## CsLiTaNbO₆ (R3m)
HSE06@PBE results
computed band gap: 4.57 eV

## intermetallic CoGa₃ (P4₂/mnm)
PBE results
volume: 15.9 Å³ per atom
expt.: volume = 15.33 Å³/atom (diffraction)

## Hg5Se4Te (I-4m2)
PET-OMAD-S (machine-learned potential) results
bulk modulus: 47 GPa

## Hg4Se3S (P-43m)
PBEsol results
volume: 28.2 Å³ per atom

## C15 NaPt₂ (Fd-3m)
AM05 results
shear modulus (Hill average): 77.93 GPa
Young's modulus (Hill average): 197.2 GPa
elastic constant C11: 219.2 GPa
elastic constant C12: 100.6 GPa
elastic constant C44: 93.57 GPa
Poisson's ratio (Hill average): 0.266

## Zn2InAl3 (Fmm2)
PBEsol results
density of states within about 0.2 eV of the Fermi level: 0.382 states/eV per atom

## yttrium scandium manganese oxide YScMn₂O₆ (P-3m1)
PBEsol results
formation energy: -2.67 eV per atom

## MgHgF4 (Cmmm), +0.8% biaxial strain in the (100) plane
PBE results
lowest optical phonon at the zone centre (negative if imaginary): 37.88 cm⁻¹
mean electronic relative permittivity: 2.650

## barium chromium oxide Ba₂Cr₂O₅ (Pbam)
PBE+U results
formation energy: -2.59 eV per atom

## strontium zirconium tin oxide Sr₂ZrSnO₆ (P4mm)
rigid-ion Morse (force field) results
bulk modulus: 168 GPa

## MgGeO3 (Cm), on the lattice of MgSiO3
PBE results
computed smallest direct gap: 0.248 eV
expt.: unstrained MgGeO3 (Pbca): optical gap = 5.68 eV (polycrystal, 295 K, diffuse reflectance)

## Li5Sn7 (I4mm)
PBE results
density of states within about 0.4 eV of the Fermi level: 0.411 states/eV per atom

## In₃NPAs (P3m1)
revPBE results
elastic constant C33: 116.3 GPa
elastic constant C44: 23.81 GPa
Poisson's ratio (Hill average): 0.311
Vickers hardness (empirical estimate): 3.781 GPa
longitudinal speed of sound in a polycrystal: 4.196 km/s
transverse speed of sound in a polycrystal: 2.199 km/s

## mercury bismuth bromide Hg₂BiBr (R-3m)
PBE results
lattice constant a: 4.436 Å
lattice constant c: 22.04 Å
density: 9.155 g/cm³
mean distance to the nearest neighbour: 3.107 Å
shortest distance from Hg to its first shell of neighbours: 3.061 Å
longest distance from Hg to its first shell of neighbours: 3.247 Å

## Nb2ZrN3 (P2/m)
LAK results
density of states within about 0.4 eV of the Fermi level: 0.414 states/eV per atom

## vanadium molybdenum nitride V₃Mo₂N₅ (R-3m)
PET-OMat-S (machine-learned potential) results
shear modulus (Hill average): 97.92 GPa
Young's modulus (Hill average): 264.1 GPa
elastic constant C11: 418.2 GPa
elastic constant C12: 194.0 GPa
elastic constant C13: 254.8 GPa
elastic constant C33: 368.8 GPa

## rhombohedral Al₄C₃
revPBE results
lowest optical phonon at the zone centre (negative if imaginary): 166.0 cm⁻¹

## lead iodide PbI₂, 2D sheet
HSEsol results
electron affinity: 3.94 eV

## titanium fluoride TiF₃ (Pm-3m)
PW91 results
density of states within about 0.4 eV of the Fermi level: 0.537 states/eV per atom
spin polarisation near the Fermi level: 89.09 %
largest spin moment on one atom: 0.939 μB

## lithium tungsten oxide LiW₂O₄ (Fd-3m)
LDA results
density of states within about 0.4 eV of the Fermi level: 0.393 states/eV per atom

## silver selenide Ag₄Se₃ (R-3m)
PET-OMat-S (machine-learned potential) results
shear modulus (Hill average): 8.64 GPa
Young's modulus (Hill average): 24.80 GPa
elastic constant C11: 75.68 GPa
elastic constant C12: 64.08 GPa
elastic constant C13: 54.47 GPa
elastic constant C33: 75.70 GPa

## MoTe2, sheet, -1.2% biaxial strain in its plane
PET-OMat-S (machine-learned potential) results
remark: without LO-TO splitting
highest zone-center phonon: 292 cm⁻¹

## zinc gallium aluminum oxide Zn₂GaAl₃O₈ (R-3m)
PBEsol results
electron effective mass: 0.32 electron masses

## ordered InP₀.₅As₀.₅ (P-4m2), +2% [001] uniaxial strain
HSE06 results
computed band gap: 0.62 eV